Task: estimate the PBEsol result for Ga$_{2}$Au (space group #225).
Answer: volume 18.8 Å³ per atom
Experiment gives it a volume of 18.57 Å³/atom (diffraction).

Task: estimate the MEAM (force field) result for CoFe$_{4}$ (space group #69).
Answer: volume 11.6 Å³ per atom